Calculated properties

According to HSE06, Li2LuYO4 (space group P21/m) has a calculated band gap of 6.28 eV.

At the r2SCAN+rVV10 level, BeAlReO₆ (space group P1, #1) shows a calculated band gap of 4.01 eV.

According to r2SCAN+rVV10, Li₃GaP₂ (space group P4̄m2, #115) has a calculated band gap of 1.36 eV. Experimentally, Li3GaP2 (Cmce) has a band gap of 2.18 eV (powder, UV-Vis reflectance).

At the r²SCAN level, TlOCl (space group R3̄m, #166) shows a calculated band gap of 1.25 eV.

According to HSE06, Rb₂Zn₂W₃O₁₂ (space group R3, #146) has a calculated band gap of 5.76 eV.

According to r²SCAN, Pd₂Ga (space group P6/mmm, #191) has a calculated band gap of 0.00 eV.

According to r2SCAN+U, FeF₄ (space group Cmce, #64) has a calculated band gap of 1.73 eV.

According to r²SCAN, Ca4MnBN6 (space group I-42m) has a calculated band gap of 0.80 eV.